BaSrAu3 (Cmcm) was studied in DFT (r2SCAN), where its field gradient Vzz (Ba) equals 2.10 ×10²¹ V/m², its field gradient's asymmetry (Ba) equals 0.01, its quadrupole coupling size (Ba) equals 12.0 MHz, its highest NQR line (Ba) equals 5.99 MHz, its field gradient Vzz (Sr) equals 1.03 ×10²¹ V/m² and its field gradient's asymmetry (Sr) equals 0.22.
Within DFT (r2SCAN), PbGa2O4 (Ama2) is found to have a distance to the next valence band of 0.24 eV.
Within DFT (r2SCAN), CaMn3P2 (C2/m) is found to have an elastic constant (C46) of 8.8 GPa.
Experimentally, CaSe (Fm-3m) has a smallest direct gap of 4.9 eV (at an unstated temperature). CaSe (P6_3/mmc) was studied in r2SCAN+rVV10, where its calculated least direct gap equals 2.87 eV.